DFT results

- Y2OS2 [Cmc2_1, no. 36]: r2SCAN+D3(BJ) (remark: without LO-TO splitting) highest optical phonon frequency at Γ 453 cm^-1
- indium gallium aluminum nitride InGaAlN3 [P6_3mc, no. 186]: DFT-r2SCAN (remark: without LO-TO splitting) highest optical phonon frequency at Γ 799 cm^-1
- As4Se3 [R-3m, no. 166], at 3 GPa: MACE-MPA-0+D3(BJ) (machine-learned potential) (remark: without LO-TO splitting) highest optical phonon frequency at Γ 247 cm^-1
- PdAl2 [P-62m]: MACE-MPA-0 (machine-learned potential) (remark: without LO-TO splitting) highest optical phonon frequency at Γ 359 cm^-1
- indium aluminum arsenide In3Al2As5 [R3m, no. 160], at 1 GPa: DFT-r2SCAN (remark: without LO-TO splitting) highest optical phonon frequency at Γ 373 cm^-1
- strontium ruthenium oxide SrRu2O6 [P-31m, no. 162], under biaxial strain of -3% in the (0001) plane: PET-MAD-S 1.6+D3(BJ) (machine-learned potential) (remark: without LO-TO splitting) highest optical phonon frequency at Γ 641 cm^-1 [observed: unstrained SrRu2O6 (layered hexagonal, Ru honeycomb, P-31m): highest zone-centre phonon = 632.5 cm⁻¹ (powder, 300 K, polarized Raman)]
- Li2Cd2PSb [R3m, no. 160]: DFT-PBEsol (remark: without LO-TO splitting) highest optical phonon frequency at Γ 309 cm^-1
- CaNiAg intermetallic [Imma, no. 74]: DFT-PBEsol (remark: without LO-TO splitting) highest optical phonon frequency at Γ 233 cm^-1
- barium strontium calcium oxide BaSr2CaO4 [Cmmm, no. 65]: DFT-PBEsol (remark: without LO-TO splitting) highest optical phonon frequency at Γ 427 cm^-1
- Ta2NbC2Si [I4mm, no. 107]: DFT-PBEsol (remark: without LO-TO splitting) highest optical phonon frequency at Γ 666 cm^-1
- cesium sodium magnesium phosphide CsNaMg2P2 [P4mm, no. 99]: PET-MAD-S 1.6+D3(BJ) (machine-learned potential) (remark: without LO-TO splitting) highest optical phonon frequency at Γ 355 cm^-1
- MgGa2SiN4 [I-42m, no. 121]: DFT-PBEsol (remark: without LO-TO splitting) highest optical phonon frequency at Γ 794 cm^-1
- MnAu2 intermetallic [I4/mmm, no. 139], lattice fixed to that of TiAu2: DFT-PBEsol (remark: without LO-TO splitting) highest optical phonon frequency at Γ 176 cm^-1
- PtNi3 intermetallic [R-3m, no. 166], under +1.5% shear between [1-100] and [0001]: MEAM (force field) (remark: without LO-TO splitting) highest optical phonon frequency at Γ 284 cm^-1
- RhPt2Sn2 [P-3m1]: DFT-r2SCAN (remark: without LO-TO splitting) highest optical phonon frequency at Γ 195 cm^-1
- lithium yttrium lutetium phosphide Li6YLuP4 [C2/m, no. 12]: PET-OMAD-S (machine-learned potential) (remark: without LO-TO splitting) highest optical phonon frequency at Γ 488 cm^-1
- Ti2Cd intermetallic [I4/mmm, no. 139]: LDA+SOC (remark: without LO-TO splitting) highest optical phonon frequency at Γ 279 cm^-1
- GaSb6P2As5 [R3m, no. 160]: DFT-r2SCAN (remark: without LO-TO splitting) highest optical phonon frequency at Γ 308 cm^-1
- silver chromium bismuth chloride AgCr2BiCl8 [I422, no. 97]: DFT-PBEsol (remark: not the ground state; without LO-TO splitting) highest optical phonon frequency at Γ 313 cm^-1
- Mo2Ru4AgAl intermetallic [R-3m, no. 166], -3.6% strain along [0001], no Poisson relaxation: DFT-r2SCAN (remark: without LO-TO splitting) highest optical phonon frequency at Γ 410 cm^-1
- Cs6OTe2 [P-3m1, no. 164]: DFT-r2SCAN (remark: without LO-TO splitting) highest optical phonon frequency at Γ 219 cm^-1
- Zr4AgZn3 intermetallic [P4/mmm, no. 123]: PET-OMat-S (machine-learned potential) (remark: without LO-TO splitting) highest optical phonon frequency at Γ 185 cm^-1
- B20 CoSi [P213], +2.4% uniaxial strain along [110], other dimensions held: PET-OMat-S (machine-learned potential) (remark: without LO-TO splitting) highest optical phonon frequency at Γ 418 cm^-1 [observed: unstrained CoSi (B20 cubic, P213): highest zone-centre phonon = 423.4 cm⁻¹ (single crystal, 40 K, inelastic neutron scattering)]
- rubidium potassium lithium telluride RbKLi2Te2 [P4mm, no. 99]: PET-OMat-S+D3(BJ) (machine-learned potential) (remark: without LO-TO splitting) highest optical phonon frequency at Γ 333 cm^-1